Cd7HgSeTe7 (Pmm2, no. 25); r²SCAN; volume per atom 34.6 A^3/atom
V2Cu (Fmmm, no. 69), ε_biax = +1.6% in the (001) plane; SG4; volume per atom 12.7 A^3/atom
TiMoRu2 (P4/mmm, no. 123), ε_biax = -0.8% in the (100) plane; LDA; average band velocity magnitude at EF 4.146 10⁵ m/s
bcc SF6, at 6 GPa; rev-vdW-DF2; volume per atom 11.4 A^3/atom; vs experimental value: SF6 (C2/m) at ambient pressure: volume = 12.64 Å³/atom (diffraction)
CS2 (P42/mnm), at 2 GPa; rVV10; volume per atom 21.9 A^3/atom
CdPt5Pd2 (I4/mmm, no. 139); GGA-PBEsol; density of states N(E) averaged over approximately EF ± 0.2 eV 1.190 states/eV per atom
CaLa2O4 (Fd-3m); MACE-MPA-0 (machine-learned potential) (remark: without LO-TO splitting); maximum zone-center phonon frequency (no LO-TO splitting) 447 cm-1
Ba3Bi2P4 (C2/c, no. 15); HSE; computed band gap 0.87 eV